SbTiO3 (R3m), (11-20) surface, 5.6 Å film
functional: PBEsol
ionization potential: 3.7 eV

As1 O12 Pb2 Sb3 (P312)
functional: HSE06
calculated band gap: 3.2 eV

ordered BiSbS<sub>0.5</sub>Te<sub>2.5</sub> (Pm)
functional: MACE-MPA-0+D3(BJ) (machine-learned potential)
energy of formation: -0.2 eV per atom

ordered Mg<sub>0.5</sub>Zn<sub>0.5</sub>GeO<sub>3</sub> (R3)
functional: r²SCAN
hole mass (harmonic mean over directions): 2.279 m_e
highest zone-centre vibration of the computed cell: 710.0 cm⁻¹

ordered In<sub>0.5</sub>Ga<sub>0.5</sub>N (P3m1)
functional: HSE06@PBE
calculated smallest direct gap: 1.509 eV
observed: In0.5Ga0.5N (alloy, wurtzite, P63mc): band gap 1.75 eV (film, 295 K, optical absorption)

ordered Hf<sub>0.5</sub>Ti<sub>0.5</sub>Se<sub>2</sub> (Pc), (0 1 0)-oriented surface, 6.5 Å slab
functional: PBEsol
surface energy: 0.4 J/m²

ordered Sn<sub>0.25</sub>Si<sub>0.75</sub> (P3m1), (11-20)-oriented surface, H-terminated 4.0 Å slab
functional: PBE
electron affinity: 2.7 eV

theta-Al<sub>2</sub>O<sub>3</sub> (C2/m), substitutional Ge impurity at the Al site (4-fold site), x_Ge = 12.5%
functional: r2SCANh
calculated widest gap near the Fermi level: 2.596 eV
calculated gap between filled and empty levels: 1.153 eV
net spin moment of the cell: 1 μB
largest spin moment on one atom: 0.175 μB
observed: undoped Al2O3 (θ, C2/m): band gap 7.4 eV

GeSi2N4 (I-42d), Al substituting for Si, 1 in 8
functional: PBEsol
calculated widest gap near the Fermi level: 3.067 eV
calculated gap between filled and empty levels: 0.000 eV

ordered Si<sub>0.25</sub>Ge<sub>0.75</sub>O<sub>2</sub> (P-4m2)
functional: HSE06@PBE
calculated band gap: 5.4 eV

MnP-type PdSi, (1 0 0)-oriented surface, 5.5 Å slab
functional: r²SCAN
remark: doubtful
density of states within about 0.2 eV of the Fermi level: 0.391 states/eV per atom

TiO<sub>2</sub>(B), (1 0 0)-oriented surface, 17.5 Å slab
functional: SCAN
ionization potential: 7.8 eV
observed: TiO2 (phase not stated): ionisation energy 7.3 eV

Si2N2O (Cmc21)
functional: B3LYP
calculated widest gap near the Fermi level: 6.746 eV
calculated gap between filled and empty levels: 6.746 eV

VNbO4 (P-421m)
functional: PBE
density of states within about 0.4 eV of the Fermi level: 0.336 states/eV per atom
spin polarisation near the Fermi level: 85.82 %
largest spin moment on one atom: 1.837 μB

Co1 Cu2 (I4/mmm), (0 0 1)-oriented surface, 22.0 Å slab
functional: PBEsol
surface energy: 1.9 J/m²

Ag1 Al1 S1 Se1 (Cc)
functional: PET-OMAD-S+D3(BJ) (machine-learned potential)
energy of formation: -0.6 eV per atom